Simulation summary

ordered Sn0.125Si0.875 [R3] by PET-OMat-S (machine-learned potential) => E_f 0.20 eV/atom
AlFeHfZr [F-43m] by PET-OMat-S (machine-learned potential) (remark: without LO-TO splitting) => highest Γ-point phonon frequency 279 cm⁻¹
ordered Ge0.5Si0.5O2 [P2_1], [100] axis strained uniaxially by +3% by PBE+D3(BJ) => conduction-band effective mass 0.61 mₑ
ScAl5N6 [R3] by LDA => a-axis length 5.503 Å, unit-cell edge length c 14.78 Å, ρ 3.391 g/cm^3, avg. NN distance r_NN 1.894 Å, shortest center-to-vertex distance in the N coordination polyhedron 1.857 Å, distance from N to its farthest first-shell neighbor 2.066 Å
NbTi [R-3m] by PBEsol (remark: doubtful: it includes the strain energy of another functional's geometry) => E_f 0.19 eV/atom
CdMgO4Zn2 [P3m1], [11-20] axis strained uniaxially by +2.25% by PBE => m_h* (harmonic average over directions) 0.546 mₑ
Au2In6Sn [P-3m1], ordering with P-3m1 symmetry, 33% of pairs unlike by PBEsol => average volume per atom 25.4 Å³/atom
layered perovskite MoO4Sr2, 4 GPa by PBEsol => volume change -2.502 %
AlO4V2 [Fd-3m], initial structure: Imma by r²SCAN (remark: not the ground state) => magnetic moment per atom 0.71 μB per atom
C2K2Pd [P-3m1] by GW (G0W0 from PBE) => calculated smallest valence-to-conduction band gap at the same k-point 1.955 eV [expt.: smallest direct gap = 2.55 eV (powder, diffuse reflectance)]
In5N2As3 [R3m], +0.8% uniaxial strain along [0001] by LDA => mean density of states in a window of roughly ±0.2 eV centred on E_F 0.156 states/eV per atom
CdZnTe2 [Pmn21], +2% biaxial strain in the (001) plane, other dimensions held by r²SCAN => strain energy 7.627 meV atom⁻¹, average in-plane stress (σ_xx + σ_yy)/2 (tensile > 0) 1.944 GPa
rock-salt RbBr [Fm-3m] by PBE => average volume per atom 43.1 Å³/atom [expt.: volume = 40.65 Å³/atom (diffraction)]
MnCoB2 [P21/m] by PBE => mean Mn-site bond distance (CN = 7) 2.154 Å
ThCr2Si2-type As2BaRu2 [I4/mmm], (001) biaxial strain, ε = -1.5% by PBEsol => mean density of states in a window of roughly ±0.2 eV centred on E_F 0.409 states/eV per atom
GaIn3SSe3 [P3m1] by PBE+D3(BJ) => conduction-band effective mass 0.09 mₑ
Ta2NbCN2 [Pm] by PBE => average volume per atom 11.8 Å³/atom
Ga5GeZn2 [P3m1] by PET-MAD-S 1.6 (machine-learned potential) => lowest optical phonon frequency at Γ (imaginary shown as negative) 21.86 cm⁻¹
BrCl2Cs3IK [P4/mmm], +3% shear deformation between [001] and [100] by PBEsol (remark: doubtful) => m_h* (harmonic average over directions) 1.022 mₑ
Ti10Ge5Si [Amm2], +2% biaxial strain in the (100) plane by PBEsol => distance from Ti to its farthest first-shell neighbor 3.354 Å, relative change in the (100) interplanar spacing -0.722 %
ordered Ga0.5Al0.5P [R3m], (11-20) biaxial strain, ε = +2% by PBE+D3(BJ) (remark: doubtful) => conduction-band effective mass 0.41 mₑ
Al4P3N [P-43m] by GFN1-xTB (tight binding) => lowest optical phonon frequency at Γ (imaginary shown as negative) 122.2 cm⁻¹
Ag2CrRu2 [I4/mmm], 7.5 GPa by PBEsol => average volume per atom 13.9 Å³/atom
ClPSi [Ima2], 1 GPa by PBE+D3(BJ) (remark: doubtful) => m_h* (harmonic average over directions) 2.083 mₑ